tetragonal WNi2Cu in P4/mmm | r²SCAN-L (remark: doubtful: it includes the strain energy of another functional's geometry) | heat of formation 0.0 eV/atom
cubic Ti3Te in Pm-3m | DFT (LDA) | density of electronic states g(E) within roughly 0.2 eV on either side of the Fermi level 1.337 states/eV per atom | Fermi velocity averaged over the Fermi surface 2.670 10⁵ m/s | ΔE relative to Pm-3n 75.45 meV atom⁻¹
orthorhombic Ta2AsP in Imm2 | BEEF-vdW | heat of formation -0.7 eV/atom
NiRhAl2 in P3m1 | DFT-HSE06 | density of electronic states g(E) within roughly 0.2 eV on either side of the Fermi level 0.413 states/eV per atom | Fermi velocity averaged over the Fermi surface 5.468 10⁵ m/s | arithmetic mean of the Voigt and Reuss shear moduli 60.20 GPa | Young's modulus (Voigt–Reuss–Hill average) 158.3 GPa | c11 220.6 GPa | c12 91.82 GPa
Rb3AgI4 in Cmmm, on the lattice of Rb3InI4 | TASK | calculated bandgap 4.5 eV
AcAgOSe in P4/nmm, +1.5% biaxial strain in the (110) plane, other dimensions held | DFT-PBEsol | calculated bandgap 0.9 eV
La8SeO3 in Cm | DFT (LDA) | density of electronic states g(E) within roughly 0.4 eV on either side of the Fermi level 1.097 states/eV per atom
TeAsCl in P63mc, -2.4% uniaxial strain along [1-100] | rVV10 (remark: without LO-TO splitting) | ω_max(Γ) 248 cm^-1
rhombohedral Mg2Cd3S4Se in R3m, ε_biax = +1.5% in the (10-10) plane | DFT-HSE06 | calculated min. direct gap 1.958 eV | E_strained − E_unstrained 2.913 meV atom⁻¹ | average of the two in-plane principal stresses (tension taken as positive) 1.242 GPa
hexagonal YSc2Al6 in P6/mmm | DFT-r2SCAN | heat of formation -0.5 eV/atom
hexagonal Ca3ZnAl3Cd2 in P-62m | DFT-PBEsol | heat of formation -0.3 eV/atom
hexagonal MoZr3Nb2N6 in P-6m2 | r²SCAN+SOC | density of electronic states g(E) within roughly 0.4 eV on either side of the Fermi level 0.431 states/eV per atom
monoclinic Sc4InAlN6 in C2/m | DFT-r2SCAN | mean atomic volume 11 Å3/atom
tetragonal MgZrRuAg in P4mm | DFT-r2SCAN | heat of formation -0.3 eV/atom
rhombohedral ZrTeHI in R3m | rVV10 | mean atomic volume 24 Å3/atom
monoclinic NaLi3Be2Te2S2 in Cm | DFT-PBEsol (remark: doubtful) | harmonic mean of the directional hole effective masses 0.691 m₀
cubic FeNi7 in Fm-3m, lattice parameters set to FePd7 values | DFT-HSE06 | calculated bandgap 0.0 eV
trigonal GeSi5C5Sn in P3m1, ε_biax = +1.6% in the (0001) plane | DFT-r2SCAN (remark: doubtful) | E_strained − E_unstrained 7.850 meV atom⁻¹
trigonal Al2PAs in P3m1, uniaxial strain ε = +3% along [0001] | GFN1-xTB (tight binding) | mean atomic volume 22 Å3/atom
orthorhombic MgPt2Ni in Cmmm, +2.25% [010]/[100] shear strain | r²SCAN+SOC | density of electronic states g(E) within roughly 0.2 eV on either side of the Fermi level 0.641 states/eV per atom | largest atomic spin magnetic moment 0.829 μB | largest single-atom μ_orb (magnitude) 0.036 μB
monoclinic Ir2SbAsSe2 in P21, uniaxial strain ∥ [001]: -2.25%, transverse dimensions constant | r²SCAN0 | calculated min. direct gap 2.945 eV
A15 Mo3Ir | r²SCAN-L | calculated bandgap 0.0 eV [experiment: band gap = 0 eV (a metal, no gap)]
trigonal RuAg in P3m1 | DFT-r2SCAN | direction-averaged ρλ 8.153 10⁻¹⁶ Ω m² | ρλ figure of merit for basal-plane transport 6.245 10⁻¹⁶ Ω m² | product of resistivity and electron mean free path along the c direction 20.95 10⁻¹⁶ Ω m²
orthorhombic NbZrTa2N4 in Pmm2, lattice parameters set to HfZrTa2N4 values | DFT-r2SCAN | ρ(300 K) 31 μΩ cm